Si2N2O (space group Cmc21), +2% uniaxial strain along [001] / HSE06@PBE / calculated band gap 6.35 eV
Sr2MgReO6 (space group Fm-3m) / WC / net magnetic moment μ 0.09 μ_B/atom
Ce₂SnSiO₈ (space group #119), biaxially strained by -1% in the (110) plane / DFT-PBE / V/N 14.2 Å³ per atom
BaPbTi₂O₆ (space group #44), biaxially strained by -0.5% in the (001) plane / PET-MAD-S 1.6 (machine-learned potential) / V/N 12.7 Å³ per atom
IrCoAl₂ (space group #123), -1% uniaxial deformation along [110] / DFT-PBEsol / unit-cell edge length a 2.910 Å / unit-cell parameter c 5.811 Å / D_calc 10.30 g/cc / average distance from each atom to its closest neighbor 2.484 Å / shortest bond length from Co to its first coordination sphere 2.458 Å / maximum distance from Co to its first-shell neighbors 2.478 Å
LuAlNb2O8 (space group Cm) / MACE-MPA-0 (machine-learned potential) / B_0 146 GPa
β-platinum dioxide / DFT-PBE / V/N 11.0 Å³ per atom
ReCu₂Cl₆ (space group #148) / r2SCAN+rVV10 (remark: not the ground state; without LO-TO splitting) / maximum zone-center phonon frequency (no LO-TO splitting) 344 cm-1
Rb2MnFeF8 (space group P21/c) / PBE+U / V/N 16.1 Å³ per atom
GeSiO₄ (space group #65) / DFT-r2SCAN (remark: without LO-TO splitting) / maximum zone-center phonon frequency (no LO-TO splitting) 906 cm-1
Sn4Ge3C (space group P-43m) / RPBE / DOS(E_F) 0.117 states/eV per atom
ZrTa₃C₄ (space group #12), biaxially strained by +0.5% in the (001) plane / DFT-PBEsol / DOS near E_F (about ±0.4 eV) 0.292 states/eV per atom / E_strain 1.201 meV atom⁻¹ / average in-plane normal stress (+ tensile, − compressive) 3.478 GPa
MgZn₂In₂O₆ (space group #160), biaxially strained by +2.4% in the (0001) plane / DFT-PBE (remark: doubtful) / orientationally averaged effective hole mass (harmonic average) 3.040 m0
Ge₂Si₃C₃Sn₂ (space group #156), biaxially strained by +1.5% in the (0001) plane / rev-vdW-DF2 / unit-cell edge length a 3.335 Å / unit-cell parameter c 17.75 Å / D_calc 4.887 g/cc / average distance from each atom to its closest neighbor 2.092 Å / shortest bond length from Ge to its first coordination sphere 2.324 Å / maximum distance from Ge to its first-shell neighbors 2.733 Å
ZrAlB4 (space group Pmmm) / DFT (LDA) (remark: without LO-TO splitting) / maximum zone-center phonon frequency (no LO-TO splitting) 959 cm-1
SnSi₇ (space group #38), biaxially strained by +2% in the (001) plane / PBEsol0 / calculated band gap 1.37 eV
Mo2SSe3, sheet, +0.75% biaxial strain in its plane / PBE0@PBE / calculated band gap 2.59 eV
corundum-type indium oxide / DFT-r2SCAN / electron effective mass m* 0.19 m0 [experiment: In2O3 (Ia-3): electron mass = 0.3 m_e (crystalline)]
AuGaSe₂ (space group #160) / DFT-PBE / enthalpy of formation -0.26 eV per atom
HfZrC₂O₈ (space group #119), at p = 6 GPa / DFT-PBE (remark: doubtful: the k-points may have missed a band edge, or a crossing of bands) / orientationally averaged effective hole mass (harmonic average) 2.093 m0
Be2ZnCd3O6 (space group P1) / SevenNet-0+D3(BJ) (machine-learned potential) / enthalpy of formation -1.59 eV per atom
SrCaTi₂O₆ (space group #121), biaxially strained by -2.4% in the (001) plane / DFT-PBEsol / lowest q = 0 optical phonon frequency ν_opt (minus sign if imaginary) -87.61 cm-1 / average high-frequency dielectric constant 6.297 / isotropically averaged refractive index n(λ → ∞) 2.509 / double refraction (n_e − n_o) -0.030
indium antimonide (InSb) (space group #123) / PBEsol+D3(BJ) / V/N 26.5 Å³ per atom [experiment: InSb (F-43m): volume = 33.98 Å³/atom (diffraction)]
CoFe (space group #65) / DFT-PBEsol (remark: doubtful: it includes the strain energy of another functional's geometry) / ΔE relative to R3̄m -74.75 meV atom⁻¹